[HSE06+D3, Reuss's bound, as under hydrostatic pressure] tetragonal CsPb2Br5 (I4/mcm): incompressibility = 17 GPa; vs experiment: bulk modulus = 11.5 GPa (tetragonal layered, high-pressure diffraction)
[SCAN, Reuss's bound, as under hydrostatic pressure] CeRhAs (Pnma): incompressibility = 104 GPa; vs experiment: bulk modulus = 70 GPa (250 K, synchrotron powder XRD in a diamond anvil cell to 2.5 GPa)
[r²SCANh] rocksalt EuO: incompressibility = 101 GPa; vs experiment: bulk modulus = 92 GPa (single crystal, 78 K, adiabatic)
[r²SCAN+D3, Reuss's bound, as under hydrostatic pressure] orthorhombic SnSe (Pnma): incompressibility = 25 GPa; vs experiment: bulk modulus = 39.8 GPa (GeS-type orthorhombic (Phase I), powder, 300 K, EOS fit to synchrotron XRD P-V data)
[PBEsol, Reuss's bound, as under hydrostatic pressure] brucite Mg(OH)2 (P-3m1): incompressibility = 50 GPa; vs experiment: bulk modulus = 41.5 GPa (brucite, 298 K)
[r2SCAN] ReB₄ (P6₃/mmc): incompressibility = 322 GPa
[AM05] NaOsO3 (Pnma): incompressibility = 159 GPa; vs experiment: bulk modulus = 152 GPa (orthorhombic perovskite, synchrotron XRD compression to 41 GPa)
[BEEF-vdW, Reuss's bound, as under hydrostatic pressure] orthorhombic Al₂W₃O₁₂: incompressibility = 56 GPa
[HSE06+D3] L12 Zr₃Al: incompressibility = 114 GPa
[PET-MAD, Reuss's bound at 300 K, on a structure that the potential relaxed and DFT didn't] wurtzite-derived BeSiN₂: incompressibility = 217 GPa
[r²SCAN+rVV10] CdSb (Pbca): incompressibility = 50 GPa
[r²SCAN0, Reuss's bound, as under hydrostatic pressure] orthoferrosilite (FeSiO₃): incompressibility = 94 GPa; vs experiment: bulk modulus = 101 GPa (295 K, Voigt-Reuss-Hill average of measured elastic constants)
[HSE06+D3] Zr₂SnC MAX phase: incompressibility = 155 GPa
[revPBE+D3] InNbO4 (P2/c): incompressibility = 164 GPa; vs experiment: bulk modulus = 179 GPa (powder, synchrotron X-ray diffraction under pressure)
[r²SCAN+D3] strontianite (SrCO₃) (Pnma): incompressibility = 68 GPa; vs experiment: bulk modulus = 62 GPa (powder, high-pressure X-ray diffraction)
[optB86b-vdW] euclase (BeAlSiO₄(OH)): incompressibility = 147 GPa; vs experiment: bulk modulus = 159 GPa (euclase, single crystal, isothermal, pressure derivative assumed 4, static compression)